Calculated properties

Sr4H7 (space group Pm) / r²SCAN (remark: the magnetic order is undecided) / largest atomic magnetic moment 0.04 Bohr magnetons / saturation magnetization 0.06 T
MnFeCo2 (space group Fm-3m) / r²SCAN / largest atomic magnetic moment 3.14 Bohr magnetons / saturation magnetization 2.31 T / magnitude of the spin polarization at the Fermi level 29 % / energy of the lowest non-ferromagnetic order relative to the ferromagnetic state 243 meV per magnetic atom
Hf3CuO (space group Cmcm) / r²SCAN / formation energy from the elements -1.21 eV per atom
D019 Ti3Ga (space group P63/mmc) / r²SCAN / atomic volume 16.2 Å³ per atom; vs experiment: volume 16.54 Å³/atom (diffraction)
PrMgGa (space group P-62m) / r²SCAN / D_calc 5.27 g/cm³ / decomposition energy ΔEd (compound minus competing phases) -54 meV/atom / electronic density of states at the Fermi level N(EF) 0.12 per eV per atom
MnO2 (space group I4/m) / derived from the RPA on the spins' coupling (on r²SCAN+U's orbitals) / ΔE_RPA = E(FM) − E(lowest antiparallel order) 46 meV per magnetic atom
V3CP (space group Cmcm), temperature: 300 / Boltzmann equation in r²SCAN / r2SCAN Boltzmann-equation mean phonon linewidth relative to frequency at 300 K 0.82 % / off-diagonal fraction κOD/κL at 300 K (BTE, r2SCAN) 1.30 %
NaCl-type DyP / r²SCAN, at 300 K with vibrations / phonon-corrected volume V at 300 K from the r2SCAN meta-GGA 22.93 Å³ per atom
Ni4AlGe3 (space group Cm), (100) surface plane, ISPIN = 1 / r²SCAN / surface energy per unit area 1.26 J m⁻²
Y2Al3Si2 (space group C2/m) / r²SCAN / G-modulus 71 GPa / modulus of elasticity 170 GPa
MnNi4Ga3 (space group R-3m) / r²SCAN / largest atomic magnetic moment 3.70 Bohr magnetons / saturation magnetization 0.56 T / magnitude of the spin polarization at the Fermi level 25 % / energy of the lowest non-ferromagnetic order relative to the ferromagnetic state 12 meV per magnetic atom
CaY6Si2S14 (space group P3) / r²SCAN / D_calc 3.67 g/cm³ / decomposition energy ΔEd (compound minus competing phases) 38 meV/atom / cohesive energy Ec 5.32 eV per atom
Bi12SnO20 (space group I23), (301) surface plane / r²SCAN / surface energy per unit area 0.60 J m⁻²
β-Li2SO4 / r²SCAN / net spin moment 0.00 μ_B/atom
MnNi6Al (space group P4/mmm), (112) surface / r²SCAN / electron work function 4.73 eV
Rb2S3 (space group Cmc21) / r²SCAN+rVV10 / G-modulus 10 GPa / modulus of elasticity 25 GPa
Hf4NiGa (space group P4/mcc) / r²SCAN / G-modulus 23 GPa / modulus of elasticity 66 GPa
K2NaCl3 (space group P-3m1) / HSE / computed minimum vertical gap between the valence and conduction bands 6.52 eV
Cr5B2P (space group I4/mcm) / r²SCAN / formation energy from the elements -0.35 eV per atom
MnGaGe (space group P4/nmm) / r²SCAN / largest atomic magnetic moment 3.42 Bohr magnetons / saturation magnetization 0.00 T / magnitude of the spin polarization at the Fermi level 0.00 % / energy of the lowest non-ferromagnetic order relative to the ferromagnetic state -17.8 meV per magnetic atom; vs experiment: ordered moment 1.66 μB (Cu2Sb type, for Mn, M(I) site), saturation magnetisation 0.417 T (293 K)
SrAl2Se4 (space group Cccm) / derived from diffusion Monte Carlo on cohesion (with LDA's fixed nodes) and from the RPA on formation and cohesion (on r²SCAN's orbitals) / RPA underestimation of the cohesive energy 0.18 eV per atom
CrBrCl2 (space group C2/m) / r²SCAN+rVV10 (remark: the magnetic order is undecided) / net spin moment 0.75 μ_B/atom
Li2SrBr4 (space group C2/m) / HSE / computed band gap 5.79 eV
Bi6Zn2Ru8O27 (space group C2) / r²SCAN / compression modulus 136 GPa
Ag3PO4 (space group P-3m1) / HSE / computed minimum vertical gap between the valence and conduction bands 2.16 eV / computed band gap in the presence of spin-orbit coupling 1.40 eV
YTaGe (space group P4/nmm) / r²SCAN / formation energy from the elements -0.70 eV per atom
Hf3GaC (space group Cmcm) / r²SCAN / formation energy from the elements -0.77 eV per atom
double perovskite Sr2NdRuO6, (11-1) surface plane / r²SCAN / surface energy per unit area 1.09 J m⁻²
tellurantimony (Sb2Te3) / r²SCAN+rVV10 / D_calc 6.33 g/cm³ / cohesive energy Ec 2.75 eV per atom; vs experiment: density 6.51 g/cm³ (tetradymite structure, from X-ray cell), cohesive energy 2.53 eV per atom (heats of formation)
TiFeNi14 (space group P4/mmm), (201) surface plane / r²SCAN / surface energy per unit area 2.43 J m⁻²
K2C3O3N3H (space group Cmcm) / r²SCAN / compression modulus 34 GPa
VB2O4 (space group Pbcn) / r²SCAN+U / formation energy from the elements -2.44 eV per atom